| Compound | Space group | System | Method | Remark | Result | experiment |
|---|---|---|---|---|---|---|
| hexagonal tungsten mononitride | P6̄m2 | - | PET-MAD-S 1.6 (machine-learned potential) | - | elastic constant C44 92.52 GPa; Poisson's ratio (Hill average) 0.329; longitudinal speed of sound in a polycrystal 5.713 km/s; transverse speed of sound in a polycrystal 2.881 km/s; elastic Debye temperature 444.5 K | - |
| Ta₄NiAl | P4/mcc | Al-site Sn (Sn_{Al}), site fraction 1/4 | DFT-r2SCAN | - | substitution energy 0.93 eV | - |
| ZrHf₂Se₅S | Cm | - | HSE06+D3(BJ) | doubtful: it includes the strain energy of another functional's geometry | energy of formation -1.59 eV/atom | - |
| TaAu₅ | P6̄2m | (101̄0) face, 4.3 Å thick film | DFT-r2SCAN | - | surface energy 1.39 J/m2 | - |
| Sc₆Zn₅Sn | Cmmm | (010) face, 7.1 Å thick film | DFT-HSE06 | - | density of states within about 0.2 eV of the Fermi level 0.688 states/eV per atom | - |
| CaMg3Zn | P21/m | (010) surface, 6.4 Å film | BEEF-vdW | doubtful: it includes the strain energy of another functional's geometry | surface energy 0.73 J/m2 | - |
| ordered Cd₀.₇₅Zn₀.₂₅S | P3m1 | neutral vacant Cd site (Va_{Cd}) (site 1 of 6), 48-atom simulation cell, with respect to the elemental phases | DFT-PBEsol | - | defect formation energy 3.89 eV | - |
| Sr₂SnI₆ | R3̄m | Sn-site In (In_{Sn}), site fraction 1/4 | r2SCAN+D3(BJ) | doubtful: the moment doesn't fit the electron count, so bands are partly filled on this k-mesh | net spin moment of the cell 0.778 μB; largest spin moment on one atom 0.281 μB | - |
| SrPdIn | P6̄2m | (101̄0) face, 19.6 Å thick film | GAM | doubtful | density of states within about 0.2 eV of the Fermi level 0.577 states/eV per atom | - |
| Ga₄AlN₂P₃ | R3m | (112̄0) face, 3.6 Å thick film | DFT-PBEsol | - | ionization energy 5.80 eV | - |
| LuCuZnAs2 | P3m1 | (11-20) surface, 8.1 Å film | WC | - | ionization energy 4.11 eV | - |
| LiRaAgAs₂ | I4̄m2 | (100) face, 9.2 Å thick film | DFT-r2SCAN | - | calculated band gap 0.00 eV | - |
| Ba₂LaTaO₆ | C2/m | - | DFT (LDA) | - | calculated widest gap near the Fermi level 3.565 eV; calculated gap between filled and empty levels 3.565 eV | - |
| In4PAs3 | R-3m | neutral P vacancy, 32-atom cell | DFT-PBEsol | - | density of states within about 0.4 eV of the Fermi level 0.427 states/eV per atom | - |
| Co₂ZnSi | P4/mmm | (110) face, 3.8 Å thick film | DFT-PBEsol | - | density of states within about 0.2 eV of the Fermi level 1.333 states/eV per atom | - |
| ordered Sr₂Al₂.₅Ga₀.₅ | Amm2 | - | DFT-HSE06 | - | calculated band gap 0.00 eV | - |
| Pd4AgSn | C2/m | - | PET-OMAD-S (machine-learned potential) | - | lowest optical phonon at the zone centre (negative if imaginary) 101.3 cm⁻¹ | - |
| Ba₂IrAgC | P4/mmm | neutral vacant C site (Va_{C}), 30-atom simulation cell, with respect to the elemental phases | DFT-HSE06 | doubtful: it includes the strain energy of another functional's geometry | defect formation energy 1.01 eV | - |
| YSc₄CuS₈ | R3m | S-site P (P_{S}) (next to 1 Cu and 3 Sc), site fraction 1/16 | r2SCAN+D3(BJ)-ATM | - | substitution energy 2.94 eV | - |
| Ba₂Sr₃Ga₅Sn | P6̄m2 | - | OFR2 | doubtful | density of states within about 0.4 eV of the Fermi level 0.315 states/eV per atom | - |
| Mn₂CoGe | F4̄3m | Ge-site Si (Si_{Ge}), site fraction 1/8 | DFT-PBEsol | doubtful | substitution energy -0.90 eV | - |
| Th₇Te₁₂ | P6̄ | neutral vacant Te site (Va_{Te}) (site 3 of 4), periodic cell with 38 atoms | DFT-HSE06 | - | density of states within about 0.4 eV of the Fermi level 0.282 states/eV per atom | - |
| NiAs-type BaO | P63/mmc | (10-10) surface, 6.5 Å film | HISS | - | calculated band gap 2.39 eV | bulk BaO (Fm-3m): band gap = 4.2 eV (single crystal) |
| Sr₂SnSb₂ | P4/mbm | (100) face, 16.4 Å thick film | HSEsol+SOC | doubtful | density of states within about 0.2 eV of the Fermi level 0.224 states/eV per atom | - |
| Ti₄VC₂N₃ | R3m | N-site S (S_{N}) (site 3 of 3), site fraction 1/12 | SOGGA11 | doubtful: it includes the strain energy of another functional's geometry | substitution energy 1.68 eV | - |
| Ba₄LaO₅ | I4 | (100) face, 8.5 Å thick film | DFT-r2SCAN | - | density of states within about 0.2 eV of the Fermi level 0.208 states/eV per atom | - |
| CrSi (chromium monosilicide) | P4/nmm | (101) face, 10.3 Å thick film | DFT (LDA) | - | work function 4.95 eV | CrSi (P213): work function = 3.47 eV (298 K) |
| Sr₅SnSe₆ | C2/m | - | DFT-PBEsol | - | energy of formation -1.78 eV/atom | - |
| Pd3In7 | Im-3m | Ta substituting for In (7-fold site), 1 in 28 | DFT-r2SCAN | - | lattice constant a 9.481 Å; mean distance from the doped site to its 7 nearest neighbours 2.874 Å; change in volume per atom -0.593 % | - |
| Sc3InAl4N8 | Pm | - | BLYP | doubtful: it includes the strain energy of another functional's geometry | energy of formation -1.35 eV/atom | - |
| orthorhombic magnesium silicon nitride | - | Mg-site Mo (Mo_{Mg}), site fraction 1/8 | DFT-PBEsol | - | calculated widest gap near the Fermi level 2.154 eV; calculated gap between filled and empty levels 0.452 eV | undoped MgSiN2 (wurtzite-type superstructure, orthorhombic, Pna21): band gap = 5.6 eV (powder, X-ray absorption and emission spectroscopy) |
| CaPtGa | P-6m2 | - | DFT-r2SCAN | - | volume 21.5 Å³/atom | CaPtGa (Pnma): volume = 20.14 Å³/atom (diffraction) |